Cu2HgGeS2Te2 in Fmm2
functional: LDA
average volume per atom: 23.1 A^3/atom

Ta2Ag in P4/nmm
functional: EAM (force field)
remark: doubtful: it relaxed to a cell whose proportions differ from the given one's by over 8%
average volume per atom: 18.2 A^3/atom

IrRh in I4_1/amd, No. 141
functional: r²SCAN
average volume per atom: 13.9 A^3/atom

Al4MoPt2W in Pmmm, No. 47
functional: PET-OMAD-S (machine-learned potential)
average volume per atom: 14.6 A^3/atom

Cd4SSeTe2 in R3m, No. 160, (0001) in-plane biaxial strain of +1%
functional: PBEsol
average volume per atom: 30.5 A^3/atom

In2Mg2S3Te2 in P-3m1, No. 164
functional: HSE06+D3
average volume per atom: 26.1 A^3/atom

C4CrHfSi2 in P3m1, No. 156
functional: r²SCAN
average volume per atom: 11.9 A^3/atom

TaRuIrCu in Pmmm
functional: SCAN+rVV10
average volume per atom: 13.8 A^3/atom

zinc-blende CdSe, (110) in-plane biaxial strain of -3%
functional: LDA
average volume per atom: 26.8 A^3/atom
lab value: unstrained CdSe (P63mc): volume = 28.05 Å³/atom (diffraction)

GaAlS3 in Cc
functional: SCAN+rVV10
average volume per atom: 21.4 A^3/atom

AlAsIn3P3 in Pmm2, No. 25
functional: LDA
average volume per atom: 24.2 A^3/atom

IrPt7 in Fm-3m, No. 225
functional: GFN1-xTB (tight binding)
average volume per atom: 17.1 A^3/atom

BiF2Sr2 in I4/mmm, No. 139
functional: SevenNet-0 (machine-learned potential)
average volume per atom: 24.4 A^3/atom

O3SnZn in Amm2, No. 38
functional: r²SCAN
average volume per atom: 16.6 A^3/atom

Ge9Pb in I-4m2, No. 119
functional: r²SCAN
average volume per atom: 24.5 A^3/atom

AlMo7 in P4/mmm
functional: EAM (force field)
average volume per atom: 15.8 A^3/atom

TaP in Pnma
functional: HSE06
average volume per atom: 15.9 A^3/atom

Ga6Sr in P4/mmm, No. 123
functional: optPBE-vdW
average volume per atom: 22.1 A^3/atom

CdHg2ZnTe3S in Cm
functional: PBEsol
average volume per atom: 30.2 A^3/atom

AgGeS2Se in C2/m, No. 12
functional: optB88-vdW
average volume per atom: 23.8 A^3/atom

LaNiPdTi2 in I4mm, No. 107
functional: MACE-MPA-0 (machine-learned potential)
average volume per atom: 19.8 A^3/atom

AsAu in P4/nmm, No. 129
functional: r2SCAN+rVV10
average volume per atom: 19.0 A^3/atom

HgSSeTe in C2/m, No. 12
functional: MACE-MPA-0+D3(BJ) (machine-learned potential)
remark: doubtful: it relaxed to a cell whose proportions differ from the given one's by over 8%
average volume per atom: 26.1 A^3/atom

Ba2NbO6Zr in Fm-3m, No. 225
functional: BEEF-vdW
average volume per atom: 14.7 A^3/atom

MoN in P6_3/mmc, No. 194
functional: AM05
average volume per atom: 9.8 A^3/atom
lab value: MoN (P63mc): volume = 10.01 Å³/atom (diffraction)

CuNb3O8 in C2/c
functional: r2SCAN+D3(BJ)
average volume per atom: 11.5 A^3/atom
lab value: CuNb3O8 (P21/c): volume = 11.67 Å³/atom (diffraction)

Ge3IrSr in I4mm, No. 107
functional: LDA
average volume per atom: 19.4 A^3/atom

GaLiY in P6_3/mmc, No. 194, at p = 4 GPa
functional: WC
average volume per atom: 19.2 A^3/atom

Ir3RhCu in Cm
functional: LDA
average volume per atom: 13.2 A^3/atom

BiSbTe3 in P2/m, No. 10, at p = 0.5 GPa
functional: HSE06+D3(BJ)
average volume per atom: 31.0 A^3/atom

NbRu2Ta3W2 in Pmm2, No. 25
functional: r²SCAN
average volume per atom: 16.3 A^3/atom

BaBiO2I in Cmcm
functional: HSE06
average volume per atom: 25.6 A^3/atom
lab value: volume = 24.69 Å³/atom (diffraction)